Computed values

* IrCo4Ag3 (P3m1): PET-OMat-S (machine-learned potential) (remark: without LO-TO splitting) highest optical phonon frequency at Γ 276 cm^-1
* Sc3Ga2N5 (I-4m2): DD-r2SCANH computed electronic band gap 3.50 eV
* TiCo (Pnma): RPA@r2SCAN (remark: doubtful: it includes the strain energy of another functional's geometry) formation energy per atom -0.24 eV per atom; vs experimental value: TiCo (Pm-3m): formation enthalpy = -82.6 kJ/mol (298 K, direct synthesis calorimetry)
* Cs2LiOsC6N6 (Fm-3m): PBEsol DOS within ~0.4 eV of EF 0.349 states/eV per atom, DOS spin polarization near EF -34.83 %, maximum local spin moment 0.613 Bohr magnetons
* CaCdZnSi2 (I-4m2): mBEEF formation energy per atom -0.15 eV per atom
* full-Heusler MnCo2Si: PBEsol average volume per atom 10.7 Å³ per atom; vs experimental value: volume = 11.09 Å³/atom (diffraction)
* Sc3Co2Zn (P4/mmm): PBEsol+SOC net spin moment 0.00 μB per atom
* Ca2V3O8 (C2/m), -0.75% biaxial strain in the (001) plane: HISS maximum local spin moment 0.852 Bohr magnetons
* ordered Cd0.8Hg0.2Se0.4Te0.6 (R3m), +3.6% uniaxial strain along [11-20]: HSE06 computed electronic band gap 0.64 eV
* TaGeNi12Ga2 (I4/mmm): MACE-MPA-0 (machine-learned potential) bulk modulus K 188 GPa
* rhombohedral In2O3, -4.5% uniaxial strain along [1-100]: HSE06 CBM effective mass 0.21 mₑ; vs experimental value: unstrained In2O3 (cubic, Ia-3): electron mass = 0.3 m_e
* Ca4Bi2O (I4/mmm): HSE06 average volume per atom 26.6 Å³ per atom